| compound | symmetry | functional | result | observed |
|---|---|---|---|---|
| Ca2CrNbO6 | P21/c | DFT (PBE) | ΔEf -2.74 eV/atom | - |
| La2MnCo6 | I41/amd | DFT (PBE) | mean atomic volume 15.3 Å^3/atom | - |
| GdPt6Si3 | P63/m | r2SCAN meta-GGA | ΔEf -0.90 eV/atom | - |
| Mg3Cr2Tc3O12 | R3 | r²SCAN+U | density ρ 5.30 g/cm³; E_hull (compound itself excluded from the hull) 38 meV atom⁻¹ | - |
| V2Pb15S3 | P-3m1 | DFT (PBEsol) | mean atomic volume 26.5 Å^3/atom | - |
| In4SbAs3 | Pmn21 | r²SCAN+rVV10 | density ρ 5.64 g/cm³; E_hull (compound itself excluded from the hull) 17 meV atom⁻¹; cohesive energy (E_coh) 3.12 eV/atom | - |
| RbIn(CO3)2 | R-3m | r²SCAN+rVV10 | calculated direct band gap 3.09 eV | - |
| PbHg2CdF6 | P4/nmm | r2SCAN meta-GGA | E_hull (compound itself excluded from the hull) 23 meV atom⁻¹ | - |
| SeS2 | C2 | r²SCAN+rVV10 | first-step O2 uptake by mass 44.7 % | - |
| Mn2CoH7 | C2 | r2SCAN meta-GGA | current spin polarization P (maximized over direction) 0.0 %; maximum altermagnetic spin splitting 0.00 eV; mean altermagnetic spin-splitting energy ⟨ΔE⟩ 0.000 eV; energy by which the lowest altermagnetic ordering is favored over its best non-AM competitor -1.1 meV per magnetic atom | - |
| Cs6FeMo2O10 | P-1 | r²SCAN+U | density ρ 3.96 g/cm³; E_hull (compound itself excluded from the hull) 38 meV atom⁻¹ | - |
| Lu2Se3 | Fddd | DFT (PBEsol) | density ρ 7.49 g/cm³ | - |
| Li2MgNi4O8 | C2/m | r2SCAN meta-GGA | mean atomic volume 8.8 Å^3/atom | - |
| FeF4 | P21/c | r²SCAN+U | ΔEf -2.08 eV/atom | - |
| BaCr2As2 | I4/mmm | r2SCAN meta-GGA | ΔEf -0.74 eV/atom | - |
| BaMgF4 | Cmcm | r2SCAN meta-GGA | mean atomic volume 14.2 Å^3/atom | BaMgF4 (Cmc21): volume 14.53 Å³/atom (250 K, diffraction) |